PBEsol gives C substituting for P (next to 3 Ba and 6 Li) in trigonal LiBaP (P31m) (1 out of 9) a lattice constant a of 7.446 angstrom, a c of 4.570 angstrom, an average bond length at the dopant site (9 nearest neighbors) of 3.037 angstrom and a ΔV<sub>atom</sub>/V<sub>atom</sub> of -1.766 %.

rSCAN gives monoclinic MgCd<sub>2</sub>In<sub>2</sub>SiO<sub>8</sub> (Cm) (remark: doubtful: it includes the strain energy of another functional's geometry) a heat of formation of -2.02 eV per atom.

PBE gives the (11-20) surface of HfTaC2 (R-3m) (4.8 Å film) (remark: doubtful: it includes the strain energy of another functional's geometry) a surface energy γ of 3.77 J/m².

PBEsol predicts that a trigonal Zn<sub>3</sub>SSe<sub>2</sub>(11-20) slab (P3m1) (film 8.0 angstroms in thickness) (remark: doubtful: it includes the strain energy of another functional's geometry) has a surface energy γ of 0.50 J/m².

LDA (VWN) gives an ε-titanium hydride(101) slab (film 10.2 angstroms in thickness) a mean density of states in a window of roughly ±0.2 eV centred on E<sub>F</sub> of 0.596 states/eV per atom.

r²SCAN gives a sheet of alpha-lead(II) oxide (P4/nmm) (1L nanosheet) (remark: doubtful: it includes the strain energy of another functional's geometry) a heat of formation of -1.25 eV per atom.

RPBE gives the (100) surface of D022 TaAl3 (I4/mmm) (3.8 Å film) (remark: doubtful) a mean density of states in a window of roughly ±0.2 eV centred on E<sub>F</sub> of 0.981 states/eV per atom.

r²SCAN predicts that orthorhombic SnSiO<sub>4</sub> (C222<sub>1</sub>) has a theoretical density of 3.629 g/cm^3, a mean distance to the closest neighbouring atom of 1.679 angstrom, a lattice constant a of 7.207 angstrom, a unit cell dimension b of 7.220 angstrom, a c of 7.415 angstrom and an avg. distance from Sn to its 4 NNs of 1.940 angstrom.

EAM (force field) gives silver (Ag) a volume per atom of 17.1 Å3/atom. When Ag (Fm-3m) is measured, the volume is 17.06 Å³/atom (diffraction).

PET-OMat-S (machine-learned potential) gives a phenacite-type germanium nitride(0001) slab (film 4.6 angstroms in thickness) a surface energy γ of 2.00 J/m².

WC gives Fe4Co (C2/m) (remark: doubtful) a mean density of states in a window of roughly ±0.2 eV centred on E<sub>F</sub> of 1.599 states/eV per atom.

LDA predicts that a (111)-oriented surface of molybdenum (Mo) (film 12.8 angstroms in thickness) (remark: doubtful: it includes the strain energy of another functional's geometry) has a surface energy γ of 3.61 J/m². Experiment gives Mo (bcc, Im-3m) a mean surface energy of 2.2 J/m².